First-principles data

Calculations on Fe$_3$Sn in No. 194 (120° magnetically ordered state) with DFT (PBEsol) yield a net magnetic moment μ of 0.00 μB/atom. In experiments on Fe3Sn (P63/mmc), the net moment is 1.7 μB/atom (at 2 K, by SQUID magnetometry, on a single crystal).

With rMS-RPBEl, we obtain for AgCoCuIr in No. 25 a net magnetic moment μ of 0.58 μB/atom.

With r2SCAN meta-GGA, we obtain for CrPtF6 in P-1 (spins ferromagnetic) a net magnetic moment μ of 0.25 μB/atom.

With DFT (PBEsol), we obtain for Ba$_3$Ni$_2$O$_6$ in No. 139 (biaxially strained by -2.4% in the (100) plane) a net magnetic moment μ of 0.11 μB/atom.

Calculations on C$_2$CrLa in No. 38 with BLYP yield a net magnetic moment μ of 0.33 μB/atom.

Calculations on AcCuTeO6 in P312 with r2SCAN meta-GGA yield a net magnetic moment μ of 0.22 μB/atom.

Calculations on AlCo$_2$Cu$_2$Ni in No. 44 with r2SCAN+rVV10 yield a net magnetic moment μ of 0.61 μB/atom.

Calculations on Hf4CrC2Te in P-6m2 with DFT (PBEsol) yield a net magnetic moment μ of 0.31 μB/atom.

Calculations on CuSiO3 in Pmma (-2.4% biaxial strain in the (001) plane, other dimensions held) with r2SCAN+D3(BJ) (remark: not the ground state) yield a net magnetic moment μ of 0.20 μB/atom.

Calculations on Co$_2$Fe$_3$Pd in No. 164 with revTPSS yield a net magnetic moment μ of 2.12 μB/atom.

Calculations on GaMnNi$_6$ in No. 187 with DFT-LDA yield a net magnetic moment μ of 0.51 μB/atom.

With BEEF-vdW, we obtain for FeRu$_3$ in No. 139 a net magnetic moment μ of 0.00 μB/atom.

With r2SCAN meta-GGA, we obtain for Al$_5$CoPt$_4$ in No. 123 a net magnetic moment μ of 0.08 μB/atom.

Calculations on CoFe$_3$ in No. 71 (biaxially strained by +4.5% in the (010) plane) with DFT (PBEsol) yield a net magnetic moment μ of 2.38 μB/atom. As measured, unstrained CoFe3 (phase not stated) has a saturation moment per atom of 2.5 μB (approximate peak value of Fe-Co alloys near this composition).

Calculations on HfMnTe$_4$ in No. 164 with MGGAC yield a net magnetic moment μ of 0.50 μB/atom.

With r2SCAN+SOC, we obtain for CsCl-type CoSi in Pm-3m (-4.5% biaxial strain in the (001) plane) a net magnetic moment μ of 0.30 μB/atom.

With r2SCAN meta-GGA, we obtain for Fe$_6$PdPt in No. 8 (remark: doubtful: it relaxed to a cell whose proportions differ from the given one's by over 8%) a net magnetic moment μ of 2.30 μB/atom.

Calculations on Co$_6$IrPt$_5$ in No. 65 with r2SCAN+rVV10 yield a net magnetic moment μ of 1.27 μB/atom.

Calculations on Ba$_2$FeHfO$_6$ in No. 225 with DFT (PBEsol) yield a net magnetic moment μ of 0.20 μB/atom.

Calculations on BiCo$_3$Na$_4$O$_8$ in No. 166 with PBE+U yield a net magnetic moment μ of 0.50 μB/atom.

Calculations on Ca$_2$Fe$_3$O$_8$Y in No. 123 with GAM yield a net magnetic moment μ of 0.99 μB/atom.

With r2SCAN meta-GGA, we obtain for Co$_2$Fe$_5$Mn in No. 47 a net magnetic moment μ of 2.52 μB/atom.

With DFT-LDA, we obtain for VSn3Se8 in P-3m1 (-0.75% biaxial strain in the (0001) plane) a net magnetic moment μ of 0.10 μB/atom.

Calculations on ZnCuMo2O8 in P-1 (at 16 GPa) with r2SCAN meta-GGA yield a net magnetic moment μ of 0.08 μB/atom.

With rVV10, we obtain for MnMoRuZn in No. 216 a net magnetic moment μ of 0.21 μB/atom.

With HSE06 hybrid DFT, we obtain for CrNiSi in No. 62 (udud magnetic order) a net magnetic moment μ of 0.08 μB/atom.

With DFT (PBEsol), we obtain for BaFeO$_6$Sc$_2$ in No. 148 ([0001]–[1$\bar{1}$00] shear strain: +0.75%) a net magnetic moment μ of 0.20 μB/atom.

With DFT (PBEsol), we obtain for AlCu$_2$MnO$_4$ in No. 164 a net magnetic moment μ of 0.25 μB/atom.

Calculations on Cd$_2$MgNi$_2$O$_5$ in No. 8 with HISS yield a net magnetic moment μ of 0.20 μB/atom.

With HSE06 hybrid DFT, we obtain for L21 InMnPd$_2$ a net magnetic moment μ of 1.16 μB/atom.

With HSE06 hybrid DFT, we obtain for Ba$_3$NiO$_4$ in No. 167 (+1% uniaxial strain parallel to [0001]) a net magnetic moment μ of 0.25 μB/atom.

With vdW-DF-cx, we obtain for MnCo4Ni in P2/m a net magnetic moment μ of 1.68 μB/atom.